Computed values

LAK predicts that the Al₅P₂As₂Sb (010) surface (Imm2, orthorhombic) (6.0 Å film) (remark: doubtful: it includes the strain energy of another functional's geometry) has an E_surf of 0.91 J m-2.
r2SCANh gives Ge4Si (C2/m) a calculated largest spacing between adjacent energy levels near the Fermi level of 1.231 eV and a calculated energy separation between the highest filled and lowest empty states of 1.231 eV. As measured, Ge0.8Si0.2 (alloy, Fd-3m) has a band gap of 0.86 eV (single crystal).
r²SCAN predicts that In₂PAs (P3m1, trigonal) has a calculated bandgap energy of 0.53 eV.
HSE gives rocksalt tin selenide (remark: doubtful: the k-points may have missed a band edge, or a crossing of bands) a calculated bandgap energy of 0.22 eV. Experimentally, SnSe (orthorhombic layered, Pnma) has a band gap of 0.98 eV (80 K, optical absorption).
PBE0@PBE gives a (110)-oriented surface of AlN (aluminum nitride) (Fm3̄m, cubic) (22.9 Å film) an E_vac − E_CBM of 2.68 eV. Experiment gives AlN (phase not stated) an electron affinity of 1.9 eV (clean surface, approximate).
PBEsol+D3(BJ) predicts that the (001) surface of GeSiO4 (P21) (7.1 Å film) (remark: doubtful: it includes the strain energy of another functional's geometry) has an E_surf of 1.65 J m-2.
MS2 gives neutral Ni on the Si site (Ni(Si)) in Ni₂Si (dinickel silicide) (Pnma, orthorhombic) (24-atom cell, Ni-rich) (remark: doubtful: it includes the strain energy of another functional's geometry) a defect formation enthalpy ΔH_f of 0.22 eV.
GGA-PBEsol predicts that BaSrZr2O6 (Imm2) (remark: doubtful) has a V/N of 14.2 Å^3/atom.